First-principles data

When rhombohedral LiAlSn2O6 (R3, rhombohedral) is calculated with DFT-PBEsol, the lattice constant a is 5.195 Å and the lattice constant c is 13.61 Å.

When Ga(Al) in rhombohedral CdInAlO4 (R3m, rhombohedral) (1 in 4) is calculated with DFT-PBE, the lattice constant a is 3.379 Å, the lattice constant c is 27.30 Å, the mean distance from the doped site to its 5 nearest neighbours is 1.989 Å and the change in volume per atom is 1.172 %.

We ran rev-vdW-DF2 on rhombohedral GeSb2S2Te2 (R3m, rhombohedral) and found that its lattice constant a is 4.092 Å, its lattice constant c is 39.04 Å, its density is 5.590 g/cm³, its mean distance to the nearest neighbour is 2.803 Å and its mean spacing of the layers is 13.01 Å.

When Nb(Sn) in hexagonal SnSiGe2 (P63mc, hexagonal) (under +0.8% of biaxial strain in the (0001) plane (on the ordered crystal's own axes), 25% Nb) is calculated with DFT-PBEsol, the lattice constant a is 4.156 Å, the lattice constant c is 13.46 Å, the mean distance from the doped site to its 4 nearest neighbours is 2.533 Å and the change in volume per atom is -0.272 %.

When Si substituting for Ga in CuAu-ordered InGaSb2 (P-4m2) (1 in 8) is calculated with DFT-PBEsol, the lattice constant a is 4.470 Å, the lattice constant c is 6.345 Å, the mean distance from the doped site to its 4 nearest neighbours is 2.650 Å and the change in volume per atom is 0.491 %.

When Sr(Sc) in trigonal YScInN3 (P3m1, trigonal) (1 in 4) is calculated with DFT-r2SCAN, the lattice constant a is 3.389 Å, the lattice constant c is 8.099 Å, the mean distance from the doped site to its 6 nearest neighbours is 2.477 Å and the change in volume per atom is 4.001 %.

We ran DFT-PBE on L10 MnGa (P4/mmm, tetragonal) and found that its lattice constant a is 2.718 Å, its lattice constant c is 3.649 Å, its density is 7.677 g/cm³, its mean distance to the nearest neighbour is 2.650 Å and its shortest distance between two atoms is 2.650 Å.

When rhombohedral Sn2S3Se (R-3m, rhombohedral) is calculated with DFT (LDA), the lattice constant a is 7.386 Å, the lattice constant c is 17.67 Å, the density is 4.923 g/cm³, the mean distance to the nearest neighbour is 2.580 Å and the mean distance from Sn to its 6 nearest neighbours is 2.590 Å.

We ran DFT-r2SCAN on Zr(Nb) (site 1 of 2) in monoclinic KLiNb2O6 (C2, monoclinic) (1 in 6) and found that its lattice constant a is 5.294 Å, its lattice constant b is 9.878 Å, its lattice constant c is 5.482 Å, its mean distance from the doped site to its 6 nearest neighbours is 2.083 Å and its change in volume per atom is 3.276 %.

We ran DFT-PBEsol on Ga(Al) in rhombohedral ScAlN2 (R-3m, rhombohedral) (1 in 7) and found that its lattice constant a is 3.044 Å, its lattice constant c is 14.71 Å, its mean distance from the doped site to its 6 nearest neighbours is 2.132 Å and its change in volume per atom is 0.811 %.

We ran DFT-r2SCAN on Ba(K) in trigonal K3B2Nb3O12 (P31m, trigonal) (1 in 6) (remark: doubtful: two programs disagree under PBEsol) and found that its lattice constant a is 8.851 Å and its lattice constant c is 3.905 Å.

We ran DFT-PBEsol on In substituting for Si (site 2 of 2) in SnSi3Ge4 (Pmm2) (8.33% In) and found that its lattice constant a is 4.026 Å, its lattice constant b is 8.051 Å, its lattice constant c is 5.732 Å, its mean distance from the doped site to its 4 nearest neighbours is 2.567 Å and its change in volume per atom is 1.759 %.

When tetragonal Sn2Si3Ge5 (I-4m2, tetragonal) is calculated with DFT-PBEsol, the lattice constant a is 4.075 Å and the lattice constant c is 28.97 Å.

When Al16GeP15 (I-43m) is calculated with DFT-PBE, the lattice constant a is 11.06 Å.

When Ca2CuO3 (Immm) is calculated with DFT-PBEsol, the lattice constant a is 3.228 Å, the lattice constant b is 3.780 Å, the lattice constant c is 12.01 Å, the density is 4.346 g/cm³, the mean distance to the nearest neighbour is 2.034 Å and the shortest distance between two atoms is 1.890 Å. When it is measured, a = 3.259, b = 3.779, c = 12.239 Å (diffraction, on the paper's own axes) and the density is 4.21 g/cm³ (single crystal, X-ray density).

We ran DFT-PBE on Se(S) in trigonal CdS (P-3m1, trigonal) (1 in 18) and found that its lattice constant a is 3.893 Å, its lattice constant c is 6.491 Å, its mean distance from the doped site to its 6 nearest neighbours is 2.837 Å and its change in volume per atom is 0.749 %.